{"compound": "orthorhombic Zr2Fe2Ir4CoNi3Ga4", "space_group": "Fmm2", "method": "PET-OMat-S (machine-learned potential)", "formation energy [eV per atom]": -0.44}
{"compound": "orthorhombic CoGeF4", "space_group": "Pmn21", "method": "LDA", "remark": "doubtful: it includes the strain energy of another functional's geometry", "formation energy [eV per atom]": -1.92}
{"compound": "monoclinic Sc4AsS4", "space_group": "C2/m", "system": "+3% uniaxial strain along [100]", "method": "PBEsol", "density of states within about 0.2 eV of the Fermi level [states/eV per atom]": 0.260, "energy relative to the unstrained cell [meV/atom]": 5.391, "uniaxial stress, positive in tension [GPa]": 2.896}
{"compound": "monoclinic C4H7I2NS2", "space_group": "Cc", "system": "+1.6% uniaxial strain along [010]", "method": "r2SCAN", "lattice constant a [Å]": 16.25, "lattice constant b [Å]": 6.085, "density [g/cm³]": 2.512, "mean distance to the nearest neighbour [Å]": 1.410, "shortest distance from N to its first shell of neighbours [Å]": 1.321, "longest distance from N to its first shell of neighbours [Å]": 1.463, "experiment": "C4H7I2NS2 (Cc): a = 16.121, b = 5.95, c = 13.105 Å (293 K, X-ray diffraction, on the paper's own axes)"}